{"formula": "Sn3Ge2Si", "sg": "Imm2", "xc": "PET-MAD-S 1.6 (machine-learned potential)", "V/N [Å3/atom]": 28.2}
{"formula": "MgBe2ZnS4", "sg": "P-42m", "xc": "PET-OMat-S (machine-learned potential)", "V/N [Å3/atom]": 17.8}
{"formula": "ordered Ge0.25Si0.75", "sg": "R3m", "case": "-0.8% biaxial strain parallel to (0001)", "xc": "Tersoff (force field)", "V/N [Å3/atom]": 20.4}
{"formula": "HfNBr", "sg": "P4/nmm", "xc": "r2SCAN", "V/N [Å3/atom]": 19.9, "measured": "HfNBr (Pmmn): volume = 21.12 Å³/atom (diffraction)"}
{"formula": "1T-NbSe2", "sg": "P-3m1", "case": "at p = 2 GPa", "xc": "r2SCAN+D3(BJ)", "V/N [Å3/atom]": 20.9, "measured": "NbSe2 (P-6m2) at ambient pressure: volume = 21.56 Å³/atom (diffraction)"}
{"formula": "Ba2ZnO3", "sg": "Immm", "xc": "r2SCAN0", "V/N [Å3/atom]": 17.3, "measured": "Ba2ZnO3 (C2/c): volume = 17.36 Å³/atom (diffraction)"}
{"formula": "MoN2F4", "sg": "P-1", "xc": "vdW-DF2", "V/N [Å3/atom]": 16.6}
{"formula": "Ti4S5", "sg": "I4/m", "xc": "PBEsol", "V/N [Å3/atom]": 15.6}